hexagonal NNb in No. 189 | PBEsol+DMFT | maximum PM-phase persistent d-shell moment 0.049 Bohr magnetons | max. d-shell μ_inst 1.626 Bohr magnetons | effective mass enhancement 1.071
SnSi4Ge2C in Pm, -1% biaxial strain in the (001) plane | r²SCAN+SOC | average volume per atom 19.2 Å^3/atom
trigonal Al2BInP4 in No. 156 | r2SCAN (remark: without LO-TO splitting) | highest optical phonon frequency at Γ 705 cm-1
trigonal As3In4N in No. 156 | LDA | average volume per atom 24.1 Å^3/atom
cubic Lu2MgO4 in No. 227 | r2SCAN | wavenumber of the lowest-lying optical phonon at the Brillouin zone centre (negative if imaginary) 54.30 cm-1
tetragonal FeMgPt2 in No. 123, +0.5% isotropic strain within the (001) plane | rVV10 | average volume per atom 15.3 Å^3/atom
Tl2NiBr5 in I4mm | PBEsol (remark: without LO-TO splitting) | highest optical phonon frequency at Γ 283 cm-1
orthorhombic Ca2KO5Ta in No. 71 | PBEsol (remark: without LO-TO splitting) | highest optical phonon frequency at Γ 733 cm-1
In4As3Sb in R3m, -1.5% biaxial strain in the (0001) plane | PET-OMAD-S (machine-learned potential) | wavenumber of the lowest-lying optical phonon at the Brillouin zone centre (negative if imaginary) 29.41 cm-1
trigonal Cd3MgSeTe3 in No. 156 | HSEsol | θD from elastic constants 173.6 K
tetragonal Cu2V3 in No. 139, at 3 GPa | HSE06 | average volume per atom 12.4 Å^3/atom
β-O5V2, ε_[100] = +1.2%, uniaxial | r²SCAN+D3(BJ) | average volume per atom 11.3 Å^3/atom; vs experimental value: unstrained O5V2 (Pmmn): volume = 12.91 Å³/atom (diffraction)